DFT results

| compound | space group | expt. | functional | remark | result |
|---|---|---|---|---|---|
| CsK2TlNbO3F3 | I4mm | - | r²SCAN+rVV10 | - | computed lowest direct bandgap 2.99 eV |
| orthorhombic KMgHfF7 | Cmcm | - | HSE06 | - | computed lowest direct bandgap 9.24 eV |
| monoclinic Cu2ZnSiTe4 | Pc | Cu2ZnSiTe4 (stannite, I-42m): band gap = 1.47 eV (300 K, direct); Cu2ZnSiTe4 (tetragonal): density = 5.795 g/cm³ (from X-ray cell); Cu2ZnSiTe4 (tetragonal, I-42m): band gap = 1.47 eV | HSE06 | - | computed lowest direct bandgap 1.65 eV; computed band gap in the presence of spin-orbit coupling 1.26 eV; crystal density 5.63 g/cm3; E_hull (compound itself excluded from the hull) -10 meV atom⁻¹ |
| monoclinic NaLiZn2Ga2Si6S6 | C2/m | - | HSE06 | - | computed lowest direct bandgap 1.36 eV |
| Ba3Te2O9 | R-3c | - | HSE06 | - | computed lowest direct bandgap 4.68 eV; computed band gap in the presence of spin-orbit coupling 4.69 eV; crystal density 6.25 g/cm3; E_hull (compound itself excluded from the hull) 16 meV atom⁻¹ |
| La2Zn2SbAsO2 | P2/m | - | HSEsol | - | computed lowest direct bandgap 1.25 eV; computed band gap in the presence of spin-orbit coupling 1.02 eV; crystal density 6.56 g/cm3; E_hull (compound itself excluded from the hull) 66 meV atom⁻¹ |
| orthorhombic CaEr2S4 | Pnma | - | HSE06 | 4f levels left out | computed lowest direct bandgap 2.43 eV; computed band gap in the presence of spin-orbit coupling 2.41 eV |
| orthorhombic LaAcN2 | Pmn21 | - | HSE06 | - | computed lowest direct bandgap 1.60 eV; computed band gap in the presence of spin-orbit coupling 1.32 eV |
| LiInSeS | Pmc21 | - | r²SCAN | - | computed lowest direct bandgap 2.20 eV |
| ScSeS | P-1 | - | HSE06 | - | computed lowest direct bandgap 1.99 eV; computed band gap in the presence of spin-orbit coupling 1.93 eV |
| Ti2Ru4SnGe | I41/amd | - | HSE06 | - | computed lowest direct bandgap 0.72 eV; computed band gap in the presence of spin-orbit coupling 0.72 eV |
| monoclinic CuAl3TeS4 | C2 | - | HSE06 | - | computed lowest direct bandgap 2.58 eV; computed band gap in the presence of spin-orbit coupling 2.47 eV |
| tetragonal Ra3Ba4O2(O2)5 | I4/mmm | - | HSE06 | - | computed lowest direct bandgap 3.29 eV; computed band gap in the presence of spin-orbit coupling 2.51 eV; crystal density 6.78 g/cm3; E_hull (compound itself excluded from the hull) 31 meV atom⁻¹ |
| orthorhombic Hg2SiO4 | Fddd | - | HSE06 | - | computed lowest direct bandgap 2.99 eV |
| trigonal BPH | P-3m1 | - | HSE06 | - | computed lowest direct bandgap 4.92 eV |
| trigonal InSiAsO6 | P312 | - | HSE06 | - | computed lowest direct bandgap 4.93 eV; computed band gap in the presence of spin-orbit coupling 4.72 eV; crystal density 5.85 g/cm3; E_hull (compound itself excluded from the hull) 35 meV atom⁻¹ |
| α-TeO2 | P41212 | smallest direct gap = 3.79 eV (alpha-TeO2 (paratellurite), powder, diffuse reflectance spectroscopy), optical gap = 3.75 eV (α) | HSE06 | - | computed lowest direct bandgap 4.22 eV; computed band gap in the presence of spin-orbit coupling 4.06 eV |
| monoclinic Ti8Nb3SbO26 | P2/m | - | HSE06 | - | computed lowest direct bandgap 3.81 eV |
| orthorhombic BeZn2Si3As6 | Pna21 | - | HSE06 | - | computed lowest direct bandgap 1.84 eV |
| monoclinic Pb3ZnNb2O9 | Cm | - | HSE06 | - | computed lowest direct bandgap 3.68 eV; computed band gap in the presence of spin-orbit coupling 3.42 eV |
| monoclinic Y4In2Se7 | P21/m | - | HSE06 | - | computed lowest direct bandgap 1.23 eV |
| BeO | R3m | BeO (P63mc): band gap = 10.6 eV, density = 3 g/cm³ (300 K) | HSE06+D3 | - | computed lowest direct bandgap 9.86 eV; crystal density 3.12 g/cm3; E_hull (compound itself excluded from the hull) -2864 meV atom⁻¹ |
| LiBiTiO4 | P2/c | - | HSE06 | - | computed lowest direct bandgap 3.69 eV |
| 2H-VS2 | - | - | r²SCAN+rVV10 | - | computed lowest direct bandgap 0.80 eV |